{"formula": "CaGe", "sg": "Cmcm", "case": "-1.5% biaxial strain in the (001) plane", "xc": "r2SCAN", "lattice parameter a [angstrom]": 4.487, "cell length b [angstrom]": 10.61, "length of lattice vector c [angstrom]": 4.044, "mass per unit volume [g/cm³]": 3.888, "nearest-neighbor distance averaged over all atoms [angstrom]": 2.821, "min. Ge–1NN distance [angstrom]": 2.583, "observed": "CaGe (Cmcm): a = 4.57, b = 10.832, c = 3.998 Å (single crystal, 200 K, single-crystal X-ray diffraction, on the paper's own axes)"}
{"formula": "MnP-type PtGe", "sg": "Pnma", "case": "-0.75% biaxial strain in the (100) plane", "xc": "r2SCAN", "lattice parameter a [angstrom]": 5.826, "cell length b [angstrom]": 3.690, "length of lattice vector c [angstrom]": 6.069, "mass per unit volume [g/cm³]": 13.63, "nearest-neighbor distance averaged over all atoms [angstrom]": 2.485, "min. Ge–1NN distance [angstrom]": 2.485, "observed": "PtGe (Pnma): a = 5.732, b = 3.701, c = 6.088 Å (diffraction, on the paper's own axes)"}
{"formula": "CdSbP", "sg": "C2", "xc": "r2SCAN", "lattice parameter a [angstrom]": 4.776, "cell length b [angstrom]": 11.59, "length of lattice vector c [angstrom]": 6.255, "mass per unit volume [g/cm³]": 5.461, "nearest-neighbor distance averaged over all atoms [angstrom]": 2.470, "lattice parameter β (conventional cell) [deg]": 111.4}
{"formula": "Sn2Ge2STe3", "sg": "R3m, rhombohedral", "xc": "r2SCAN", "lattice parameter a [angstrom]": 4.233, "length of lattice vector c [angstrom]": 44.38, "mass per unit volume [g/cm³]": 5.771, "nearest-neighbor distance averaged over all atoms [angstrom]": 2.847, "min. Sn–1NN distance [angstrom]": 2.737, "maximum first-shell bond length around tin [angstrom]": 3.444}
{"formula": "Y6C3Se2S", "sg": "C2/m", "case": "at 1.5 GPa", "xc": "r2SCAN", "lattice parameter a [angstrom]": 6.474, "cell length b [angstrom]": 11.21, "length of lattice vector c [angstrom]": 6.815, "mass per unit volume [g/cm³]": 5.374, "nearest-neighbor distance averaged over all atoms [angstrom]": 2.609, "min. S–1NN distance [angstrom]": 2.847}
{"formula": "Ba4ZnCd", "sg": "Cmmm, orthorhombic", "case": "-3% (001) biaxial strain", "xc": "r2SCAN", "lattice parameter a [angstrom]": 5.795, "cell length b [angstrom]": 14.93, "length of lattice vector c [angstrom]": 6.068, "mass per unit volume [g/cm³]": 4.600, "nearest-neighbor distance averaged over all atoms [angstrom]": 3.477, "min. Ba–1NN distance [angstrom]": 3.471}
{"formula": "SnSi2Ge2", "sg": "Cm, monoclinic", "case": "1.5 GPa", "xc": "r2SCAN", "lattice parameter a [angstrom]": 13.40, "cell length b [angstrom]": 4.034, "length of lattice vector c [angstrom]": 9.888, "mass per unit volume [g/cm³]": 4.561, "nearest-neighbor distance averaged over all atoms [angstrom]": 2.423, "min. Si–1NN distance [angstrom]": 2.370}
{"formula": "tin disulfide", "sg": "Fd-3m, cubic", "xc": "HSE06", "lattice parameter a [angstrom]": 10.42, "mass per unit volume [g/cm³]": 4.288, "nearest-neighbor distance averaged over all atoms [angstrom]": 2.567, "S–neighbour distance averaged over the 3 closest atoms [angstrom]": 2.567, "observed": "SnS2 (berndtite (beta), P-3m1): density = 4.46 g/cm³"}
{"formula": "NaIn2GaI4", "sg": "P2/m, monoclinic", "case": "-1.5% [001] uniaxial strain", "xc": "r2SCAN", "lattice parameter a [angstrom]": 8.292, "cell length b [angstrom]": 4.754, "length of lattice vector c [angstrom]": 8.268, "mass per unit volume [g/cm³]": 4.473, "nearest-neighbor distance averaged over all atoms [angstrom]": 3.319, "min. In–1NN distance [angstrom]": 3.447}
{"formula": "GeSSe", "sg": "Cc, monoclinic", "xc": "HSE06", "lattice parameter a [angstrom]": 8.293, "cell length b [angstrom]": 8.355, "length of lattice vector c [angstrom]": 6.111, "mass per unit volume [g/cm³]": 3.804, "nearest-neighbor distance averaged over all atoms [angstrom]": 2.275, "Ge–neighbour distance averaged over the 4 closest atoms [angstrom]": 2.298, "observed": "GeSSe (α): density = 4 g/cm³"}
{"formula": "cadmium diphosphide", "sg": "I4122, tetragonal", "xc": "r2SCAN", "lattice parameter a [angstrom]": 7.751, "length of lattice vector c [angstrom]": 4.479, "mass per unit volume [g/cm³]": 4.304, "nearest-neighbor distance averaged over all atoms [angstrom]": 2.345, "P–neighbour distance averaged over the 4 closest atoms [angstrom]": 2.417, "observed": "a = 7.683, c = 4.46 Å (X-ray diffraction); CdP2 (tetragonal): density = 4.19 g/cm³"}
{"formula": "TiPdAl", "sg": "P63/mmc, hexagonal", "case": "+1% (0001) biaxial strain", "xc": "r2SCAN", "lattice parameter a [angstrom]": 4.498, "length of lattice vector c [angstrom]": 5.257, "mass per unit volume [g/cm³]": 6.536, "nearest-neighbor distance averaged over all atoms [angstrom]": 2.607, "min. Pd–1NN distance [angstrom]": 2.597, "maximum first-shell bond length around palladium [angstrom]": 2.911}